Calculated properties

r²SCAN gives WIrPt2 [Pmmn, no. 59] a bulk modulus B0 of 323 GPa. r2SCAN+rVV10 predicts that In(OH)3 [P31m] has a formation energy of -1.3 eV/atom. Measurements on In(OH)3 (Im-3) find a formation enthalpy of -895 kJ/mol (298 K). r²SCAN predicts that NaBiMgIrO6 [P21, no. 4] has a volume per atom of 12 Å3/atom. r²SCAN gives Gd4Ag15In5 [R3m, no. 160] a computed E_gap of 0.0 eV. r2SCAN+rVV10 predicts that Li3CaVN3 [C2/m, no. 12] has a total magnetic moment per atom of 0.0 μB/atom. r2SCAN+D4 gives (S8)3(AsI3) [R3m, no. 160] a volume per atom of 28 Å3/atom. In experiments on it, the volume is 27.84 Å³/atom (diffraction). r²SCAN gives cobalt monoboride [P6/mmm, no. 191] a total magnetic moment per atom of 0.7 μB/atom. PBE gives YAgSn [P63mc, no. 186] a volume per atom of 24 Å3/atom. HSE06 gives SrZnB2O5 [C2, no. 5] a computed E_gap of 5.5 eV. r²SCAN gives Ba3Tc2O7 [I4/mmm, no. 139] a formation energy of -2.5 eV/atom. PBE+U predicts that Rb3NiPd2F9 [P-3m1, no. 164] has a total magnetic moment per atom of 0.0 μB/atom. HSE06 gives KMn3O4 [I-4, no. 82] a volume per atom of 14 Å3/atom. r²SCAN predicts that LiRhV2O6 [Pnnm, no. 58] has a volume per atom of 9 Å3/atom. r2SCAN+D4 predicts that (As4S4)(NH3)2 [C2, no. 5] has a crystal density of 2.58 g/cm3. r²SCAN gives ZrFe2Co4P4 [Amm2, no. 38] a volume per atom of 11 Å3/atom. r2SCAN+D4 predicts that RhBi3 [Pnma, no. 62] has a computed E_gap of 0.0 eV. As measured, it has a band gap of 0 eV (NiB3 type, orthorhombic, a metal, no gap). PBE gives Hf2GeO6 [P42/mnm] a volume per atom of 12 Å3/atom. r2SCAN+rVV10 predicts that YbCO [C2/m, no. 12] has a volume per atom of 13 Å3/atom. PBEsol+DMFT at 600 K predicts that Li4MnGaAs3 [Pmmn, no. 59] (double counting: following, kelvin: 600) has a magnetic-ion contribution to the states at the poorer edge of the DMFT gap (0 if there is no gap or a wide band sets it) of 0.0 %. HSE06 predicts that cesium tetrabromopalladate [C2/m, no. 12] has a computed E_gap of 2.9 eV. r2SCAN+rVV10 gives ordered HgI0.5Br1.5 [Pmc21, no. 26] a crystal density of 6.32 g/cm3, a formation energy ΔEcp relative to the most competing phases of 3 meV per atom and a cohesive energy per atom of 1.72 eV/atom. r²SCAN predicts that CrVF6 [R-3, no. 148] has a crystal density of 3.77 g/cm3 and a cohesive energy per atom of 4.87 eV/atom. r²SCAN gives MnNi2 [Pnma, no. 62] (remark: the magnetic order is undecided) a max. atomic moment of 3.57 μ_B, a saturation magnetization of 1.70 T, an absolute DOS spin polarization at EF of 54 % and a FM stabilisation energy against the most favourable competing order of 0.3 meV per magnetic atom. r2SCAN+rVV10 gives CsCrF4 [P-62m] a crystal density of 4.32 g/cm3, a formation energy ΔEcp relative to the most competing phases of -27 meV per atom and a cohesive energy per atom of 4.54 eV/atom. the filling of voids (a learned potential's choice of filling) gives GdScSb [P4/nmm, no. 129] a number of F atoms inserted per formula unit of 1. r2SCAN+U predicts that tetragonal calcium manganese oxide has a max. atomic moment of 2.52 μ_B, a saturation magnetization of 0.00 T and a FM stabilisation energy against the most favourable competing order of -39 meV per magnetic atom. Experiment gives CaMnO3 (perovskite, Pnma) an ordered moment of 2.7 μB (for Mn, 97% of Mn as Mn4+). r2SCAN+U gives α-chromium orthophosphate a computed E_gap of 2.9 eV. r2SCAN+rVV10 predicts that ordered GaSe0.5S0.5 [P63mc, no. 186] has a total magnetic moment per atom of 0.0 μB/atom. PBEsol+DMFT at 600 K, paramagnetic predicts that RaVHO2 [P4/mmm] (double counting: following, kelvin: 600) has a band gap of the paramagnetic state from DMFT of 0.0 eV, a DMFT quasiparticle mass enhancement m*/mb of 7.0, a Sommerfeld constant per formula unit calculated within DMFT of 30.2 mJ/(mol K²), a largest dynamically screened local magnetic moment along a single axis in the paramagnetic phase (DMFT) of 1.9 μ_B and a maximum root-mean-square z component of the instantaneous local moment in DMFT of 2.20 μ_B. PBE gives As [I4/mmm] a total magnetic moment per atom of 0.0 μB/atom. r2SCAN+rVV10 predicts that ZnBe3ReN5 [P21] has a formation energy of -0.6 eV/atom. r2SCAN+rVV10 predicts that Tl3InCl6 [Fm-3m, no. 225] has a volume per atom of 32 Å3/atom.